Computed values

Experiment gives TlAsSe2 (P21/c) a volume of 27.29 Å³/atom (293 K, diffraction). At the optB88-vdW level, TlAsSe2 in P21/c shows a volume of 28 Å³ per atom.

In the lab, CsLaP4O12 (P21) shows a volume of 16.23 Å³/atom (293 K, diffraction). According to rev-vdW-DF2, CsLaP4O12 in #4 has a volume of 16 Å³ per atom.

Experimentally, CaTe2O5 (P21/c) has a volume of 16.87 Å³/atom (293 K, diffraction). According to RPBE, CaTe2O5 in #14 has a volume of 20 Å³ per atom.

When MgH2 (P42/mnm) is measured, the volume is 10.27 Å³/atom (diffraction). According to PBEsol, α-MgH2 in P42/mnm has a volume of 10 Å³ per atom.

As measured, PbBiO2Cl (Cmcm) has a volume of 19.49 Å³/atom (diffraction). According to r²SCAN+D4, PbBiO2Cl in Cmcm has a volume of 19 Å³ per atom.

Experiment gives Bi2ZnB2O7 (Pba2) a volume of 12.13 Å³/atom (293 K, diffraction). According to r²SCAN+D4, Bi2ZnB2O7 in Pba2 has a volume of 12 Å³ per atom.

Experimentally, HfGeO4 (I41/a) has a volume of 10.34 Å³/atom (diffraction). At the PBEsol, at 300 K with vibrations, on the crystal relaxed again in that level, HfGeO4 in I41/a shows a volume of 10 Å³ per atom.

Experiment gives Zn3P2S8 (P-4n2) a volume of 21.31 Å³/atom (diffraction). At the rev-vdW-DF2 level, Zn3P2S8 in #118 shows a volume of 21 Å³ per atom.

In experiments on Pr2Te4O11 (C2/c), the volume is 15.30 Å³/atom (diffraction). According to PBE+D3, Pr2Te4O11 in #15 has a volume of 16 Å³ per atom.

Experimentally, Li2In2SiSe6 (Cc) has a volume of 25.07 Å³/atom (296 K, diffraction). According to PBEsol, Li2In2SiSe6 in #9 has a volume of 25 Å³ per atom.

Experiment gives NiCl2 (R-3m) a volume of 20.31 Å³/atom (diffraction). At the PBE level, CdCl2-type nickel chloride shows a volume of 24 Å³ per atom.

According to optB88-vdW, Ce3Pd3Bi4 in I-43d has a volume of 25 Å³ per atom.